First-principles data

With RPBE, we obtain for anatase TiO2 (I41/amd) (-3% biaxial strain in the (110) plane) a strain energy of 14.10 meV per atom and a mean biaxial stress (tension positive) of -6.383 GPa.
Measurements on unstrained SiO2 (P3221) find a volume of 12.56 Å³/atom (diffraction). With vdW-DF-cx, we obtain for alpha-quartz SiO2 (ε_biax = -1.2% in the (10-10) plane) an average volume per atom of 11.7 Å^3/atom.
Calculations on MgSnO2 (Cm, no. 8) with rev-vdW-DF2 yield an average volume per atom of 13.9 Å^3/atom.
Calculations on GaAl3Sb2As2 (Pmm2, no. 25) with hybrid DFT (HSE06) yield a computed min. direct gap of 1.280 eV.
Calculations on Ti2VCN2 (P-3m1) (-0.8% uniaxial strain along [0001]) with GFN1-xTB (tight binding) yield a strain energy of 0.478 meV per atom and a uniaxial stress (tension positive) of -2.434 GPa.
Calculations on Ni2W3 (I4/mmm, no. 139) with PW91 (remark: doubtful) yield a density of states within about 0.2 eV of the Fermi energy of 0.371 states/eV per atom.
Calculations on InN (P-6m2, no. 187) with DFT (LDA) yield a density of states within about 0.2 eV of the Fermi energy of 0.164 states/eV per atom, a Fermi velocity averaged over the Fermi surface of 4.162 10⁵ m/s and an E − EWZ of 550.9 meV per atom.
In the lab, Bi2Te3 (R-3m) shows a C44 of 27.38 GPa (single crystal, 300 K, sound velocity). Calculations on Bi2Te3 (R-3m, no. 166) with GFN1-xTB (tight binding) yield an elastic modulus C44 of 33.85 GPa and a νH of 0.366.
With GFN1-xTB (tight binding), we obtain for Cu7Ni (C2/m, no. 12) (ε_biax = -1.2% in the (001) plane) a strain energy of 0.804 meV per atom and a mean biaxial stress (tension positive) of -1.283 GPa.
Calculations on rock-salt BaTe (Fm-3m) with GW (G₀W₀@PBE) yield a computed min. direct gap of 2.866 eV.
Calculations on ordered Hf0.5Zr0.5O2 (P-4m2, no. 115) (-0.5% [001] uniaxial strain) with GW (G₀W₀@PBE) yield a computed min. direct gap of 5.907 eV.
With DFT (r2SCAN), we obtain for W2TaZrN4 (P2/m, no. 10) (at a pressure of 2.5 GPa) a cell parameter a of 5.414 Å, a b-axis lattice constant of 3.184 Å, a lattice parameter c of 5.279 Å, a density ρ of 13.56 g/cc, a mean nearest-neighbor separation of 2.180 Å and an average distance from the Zr site to its 6 nearest neighbors of 2.239 Å.
Calculations on Zr2HfSi3C6 (P31m, no. 157) with DFT-PBE yield a computed min. direct gap of 0.955 eV.
With r2SCAN+rVV10, we obtain for AsBN2 (R3m, no. 160) a directionally averaged hole effective mass (harmonic mean) of 1.394 m_0.
Calculations on AuSbTe2O8 (P2, no. 3) with HSE06@PBE yield a computed bandgap of 1.56 eV.
Calculations on ordered PbS0.75Te0.25 (Cm, no. 8) with AM05 (remark: doubtful: it includes the strain energy of another functional's geometry) yield a ΔHf of -0.34 eV atom⁻¹.